SnZnMgO4 [P4_122, no. 91], temperature: 300, grain: 20; Boltzmann equation in r²SCAN; mean κ_lat at T = 300 K obtained by solving the phonon Boltzmann equation with r2SCAN force constants: 14.88 W/mK; lattice contribution to the thermal conductivity along the least conducting axis at 300 K, calculated by solving the BTE with the r²SCAN functional: 14.31 W/mK; κ_L anisotropy (max/min) at 300 K from the r²SCAN phonon BTE: 1.12; mean relative phonon linewidth at 300 K (BTE, r2SCAN): 1.21 %; Wigner coherence term as a fraction of the total lattice thermal conductivity at 300 K (r2SCAN, Boltzmann transport): 2.86 %; average lattice thermal conductivity at 300 K for a grain size of 20 nm (r2SCAN): 3.04 W/mK
Ta2Zr3C5 [R-3m, no. 166]; r²SCAN; density: 9.47 g cm⁻³; formation energy with respect to competing phases: 6 meV atom⁻¹; cohesive energy: 8.02 eV per atom; total DOS at the Fermi energy: 0.24 per eV per atom
GaGeO3 [P-31m, no. 162]; HSE; calculated minimum direct energy gap: 3.97 eV; calculated E_g^SOC: 3.87 eV
CuAg2AsS4 (213) surface [I-4, no. 82]; r²SCAN+rVV10 (remark: may be polar); surface energy σ: 0.5 J m⁻²
Mo3Ti3B4 [Amm2, no. 38]; r²SCAN; B_0: 253 GPa
Zn2CaP2 [P-3m1, no. 164]; an optimally tuned hybrid (PBE-based); tuned short-range exact-exchange mixing parameter: 20.2 %; WF spread Ω for the orbital used to tune the hybrid: 3.79 Å²
VZrAs [I4/mmm, no. 139]; r²SCAN; modulus of rigidity: 73 GPa; elastic modulus (E): 189 GPa
VMo2O6 [P42/mnm]; Meep, on r²SCAN+U; wire-grid PER at 365 nm: 5.9 dB; wire-grid polarizer transmittance at 365 nm: 84 %
Fe5B2 (31-1) surface [C2/c, no. 15]; r²SCAN; surface energy σ: 2.7 J m⁻²
Mo2Zn3O9 (10-2) surface [P2_1/m, no. 11]; r²SCAN; surface energy σ: 0.5 J m⁻²
ZnNi6Ti [P4/mmm, no. 123], compare: mixture; RPBE; GGA-RPBE atomic volume: 11.94 Å3/atom; RPBE formation energy: -0.295 eV per atom; largest atomic magnetic moment calculated with the RPBE functional: 0.24 μ_B
CdTl2GeTe4 [I-42m, no. 121]; r²SCAN with independent particles and HSE06's gap, where absorption reaches 1 per μm (remark: 0.44 eV above the gap); absorption onset (α = 1 μm⁻¹): 1.41 eV
Na2MgSnTe4 [I-42m]; HSE; calculated band-gap energy: 1.3 eV
AlCo4Fe [P3m1, no. 156]; r²SCAN+rVV10; total magnetic moment per atom: 1.6 μ_B/atom
CdTbRbTe3 [Cmcm, no. 63]; HSE (remark: 4f levels left out); calculated band-gap energy: 2.2 eV
Zn2AsI [I-42d, no. 122]; HSE; calculated band-gap energy: 2.2 eV
kesterite ZnAg2SiS4; HSE06 with spin-orbit coupling where it matters, at 300 K; n-type DOS effective mass m_d* at the HSE06 level: 0.23 m_0
ScMn2O6 [P-31m, no. 162]; r²SCAN; modulus of rigidity: 79 GPa; elastic modulus (E): 208 GPa
Hg2SiTe4 [I-4]; r²SCAN+rVV10; density: 6.96 g cm⁻³; formation energy with respect to competing phases: -20 meV atom⁻¹; cohesive energy: 2.48 eV per atom
MgAg2GeS4 [Pc, no. 7]; r²SCAN; density: 4.09 g cm⁻³; formation energy with respect to competing phases: 0 meV atom⁻¹; cohesive energy: 3.54 eV per atom
ordered Cd0.2Zn0.8S (11-20) surface [P3m1, no. 156]; r²SCAN; ionization energy: 6.3 eV
ordered Mg0.5Cd0.5Po [R3m, no. 160]; r²SCAN+rVV10; modulus of rigidity: 11 GPa; elastic modulus (E): 30 GPa
InMg2CuS4 [I-42m, no. 121]; ensemble Monte Carlo (on r²SCAN's valleys corrected by HSE06); average electron transit velocity for the first 50 nm traveled in a 100 kV/cm field: 1.85 10⁷ cm/s; electron v_d (100 kV/cm): 1.67 10⁷ cm/s
Zr3SiO8 [I-42m, no. 121]; DFT-LDA; B_0: 240 GPa
ScLa3O6 [Ia-3, no. 206], temperature: 300; r²SCAN; maximum directional lattice thermal conductivity at 300 K from the Boltzmann transport equation with r2SCAN: 2.63 W/mK; isotopically pure average lattice thermal conductivity at 300 K (r2SCAN, BTE): 2.63 W/mK; four-phonon scattering rate of heat-carrying phonons normalized to their total rate at 300 K (Boltzmann equation, r2SCAN functional): 3.7 %; phonon mean-free-path at a normalised accumulated thermal conductivity of 0.5 at 300 K (Peierls–Boltzmann equation, r²SCAN): 29.5 nm; r2SCAN phonon thermal conductivity in the a direction at 300 K from Boltzmann transport theory: 2.63 W/mK; r2SCAN lattice thermal conductivity κ_L in the b direction at 300 K from the phonon Boltzmann equation: 2.63 W/mK
GaAsO4 [C222_1, no. 20]; r²SCANh; ε(0): 5
ordered In0.5Al0.5Sb [I-42d, no. 122]; HSE; calculated band-gap energy: 1.3 eV
Mo6Fe7 [R-3m]; r²SCAN; total magnetic moment per atom: 0.0 μ_B/atom
β-WB; optB86b-vdW; atomic volume: 10 Å3/atom; vs expt.: WB (I41/amd): volume = 10.27 Å³/atom (diffraction)
Co2Fe5 (10-10) surface [R-3m, no. 166]; r²SCAN; surface energy σ: 2.9 J m⁻²
TaZrC2 [R-3m, no. 166]; r²SCAN; density: 10.26 g cm⁻³; formation energy with respect to competing phases: -18 meV atom⁻¹; cohesive energy: 8.09 eV per atom; total DOS at the Fermi energy: 0.27 per eV per atom
zinc-blende CaTe (110) surface; r²SCAN; ionization energy: 5.4 eV